Computed values

DFT-PBEsol run on tetragonal Pb₂AlSbO₆ (P4/mmm) finished: formation energy from the elements = -1.68 eV atom⁻¹
DFT-PBE run on tetragonal Ta₄FeP (P4/mcc) finished: net spin moment = 0.00 μB per atom
HSE06@PBE run on monoclinic HfO₂ finished: theoretical Eg (direct) = 5.917 eV [measured: smallest direct gap 5.61 eV (monoclinic, powder, 300 K, diffuse reflectance)]
PBE+D3(BJ) run on tetragonal SnCuO₂ (P4mm), at 4 GPa finished: cell parameter a = 3.883 Å, c lattice constant = 3.562 Å, mass density = 6.625 g/cm^3, mean NN distance = 2.038 Å, average of the 4 shortest interatomic distances from the Cu site = 1.969 Å
PET-MAD-S 1.6 (machine-learned potential) run on Ru3SiGe4 (P3m1) finished: wavenumber of the lowest-lying optical phonon at the Brillouin zone centre (negative if imaginary) = 46.01 cm^-1
GW (G₀W₀@PBE) run on monoclinic SnGeSe₂ (Cm) (remark: doubtful: the gap is so narrow that the bands may be crossed or inverted) finished: theoretical band gap Eg = 0.04 eV
DFT (LDA) run on TiAu2 (I4/mmm), +1.6% biaxial strain in the (001) plane, other dimensions held finished: electronic DOS in a window of about ±0.2 eV centered on the Fermi energy = 0.731 states/eV per atom, mean Fermi velocity ⟨vF⟩ = 1.550 10⁵ m/s, maximum spin magnetic moment on a single atom = 0.000 Bohr magnetons
DFT (LDA) run on hexagonal Ti₄InAlN₂ (P6̄m2) finished: electronic DOS in a window of about ±0.2 eV centered on the Fermi energy = 0.503 states/eV per atom
vdW-DF run on cubic Sb (Pm3̄m) finished: cell volume per atom = 32.6 Å^3/atom [measured: volume 31.55 Å³/atom (diffraction)]
rev-vdW-DF2 run on trigonal NbMoS₂Se₂ (P3m1) finished: electronic DOS in a window of about ±0.2 eV centered on the Fermi energy = 0.479 states/eV per atom
DFT-PBE run on trigonal CdHgSTe (P3m1), +1% uniaxial strain along [0001], other dimensions held finished: mean NN distance = 2.657 Å, shortest Cd nearest-neighbour distance = 2.561 Å, distance from Cd to its farthest first-shell neighbor = 2.813 Å
revPBE run on trigonal La₂YTi₃O₉ (P3̄m1) (remark: doubtful: it includes the strain energy of another functional's geometry) finished: formation energy from the elements = -2.94 eV atom⁻¹